compound, symmetry, system, experimental value, method, remark, mean atomic volume [A^3/atom]
tetragonal Pd6FeHf, P4/mmm, -, -, r2SCAN, not the ground state, 15
Ba2MgHgAs4, I-4m2, -, -, r2SCAN, -, 27
trigonal Al9Cu4Ni2, P-3m1, at 20 GPa, -, PET-OMat-S (machine-learned potential), -, 13
Zn3P2O8, Cmce, -, Zn3P2O8 (C2/c): volume = 12.80 Å³/atom (diffraction), PET-OMat-S (machine-learned potential), -, 12
orthorhombic AlIn5As4Sb2, Pmm2, -, -, PBEsol, -, 29
trigonal Ga2Ni2LaMg, P-3m1, -, -, SevenNet-l3i5 (machine-learned potential), -, 18
monoclinic Lu6O3N2, C2/m, -1.5% biaxial strain in the (100) plane, -, PET-MAD-S 1.6 (machine-learned potential), -, 14
orthorhombic GaCa2AgS4, Pmn2_1, -, -, r2SCAN, -, 26
trigonal GaB2NP2, P3m1, -, -, PBEsol, -, 12
monoclinic Tl2CaI4, C2/m, -, -, r2SCAN, -, 42
monoclinic In2Cu3Pd2, C2/m, -, -, HSE06, -, 15
tetragonal GdTe2, P4/nmm, +1% uniaxial strain along [001], -, PET-OMat-S (machine-learned potential), -, 30